DFT results

- Sn₂CO₂ in I4̄m2: LDA+U cell volume per atom 14.1 Å³/atom
- Tl3AsSe3 in R3m: r2SCAN meta-GGA cell volume per atom 30.1 Å³/atom; vs measured: volume = 28.50 Å³/atom (diffraction)